Computed values

TaC (space group P6_3mc, No. 186) by SevenNet-l3i5 (machine-learned potential) → volume 14 Å³ per atom; vs observed: TaC (Fm-3m): volume = 11.04 Å³/atom (diffraction)
ZrSi2O6 (space group C222, No. 21), biaxially strained by +1.5% in the (010) plane by PET-MAD-S 1.6 (machine-learned potential) → volume 17 Å³ per atom
Ba2SnTiO6 (space group Fm-3m) by SevenNet-0 (machine-learned potential) → volume 14 Å³ per atom
PbSnBi2 (space group R3m), at 6 GPa by DFT (LDA) → volume 28 Å³ per atom
CuIn4GaS8 (space group F-43m) by DFT-PBE → volume 22 Å³ per atom
wurtzite MgO by DFT-PBE → volume 12 Å³ per atom; vs observed: MgO (Fm-3m): volume = 9.35 Å³/atom (300 K, diffraction)
Ta2S3Se (space group P3m1, No. 156) by PBE+D3(BJ) → volume 19 Å³ per atom
Al8Te3Se3S2 (space group Pm, No. 6) by r2SCAN+D3(BJ) → volume 26 Å³ per atom
6H-SiC, initial structure: P63mc, variant 2 by GFN1-xTB (tight binding) → volume 11 Å³ per atom; vs observed: volume = 10.36 Å³/atom (6-layer polytype, diffraction)
MgZn2O3 (space group C2, No. 5), C2 configuration, 56% heteroatomic pairs by rigid-ion Morse (force field) → volume 12 Å³ per atom
HfZrSnSiS8 (space group Pmmm, No. 47) by DFT-PBEsol → volume 21 Å³ per atom
Sr2AlNbO6 (space group P4/mmm), -0.75% uniaxial strain along [100] by PET-OMAD-S (machine-learned potential) → volume 12 Å³ per atom